Experimentally, W (Im-3m) has a bulk modulus of 323.2 GPa (bcc). PBEsol gives bcc W a bulk modulus of 324 GPa.
r2SCAN+rVV10 predicts that NbW3Se4Te4 (Pm) (+4.5% shear strain between [010] and [100]) (remark: doubtful) has a density of states within about 0.4 eV of the Fermi level of 0.301 states/eV per atom.
In the lab, BaPbO3 (phase not stated) shows a Debye temperature of 166 K (oxygen-deficient, n-type). PBE predicts that cubic BaPbO3 (Pm-3m) has a longitudinal speed of sound in a polycrystal of 4.746 km/s, a transverse speed of sound in a polycrystal of 2.744 km/s and an elastic Debye temperature of 356.5 K.
When Sc0.25Al0.75N (wurtzite, P63mc) is measured, the static permittivity is 12.5 (film, along c, impedance spectroscopy). PBE gives ordered Sc0.25Al0.75N (P3m1, #156) a static dielectric constant of 10.4.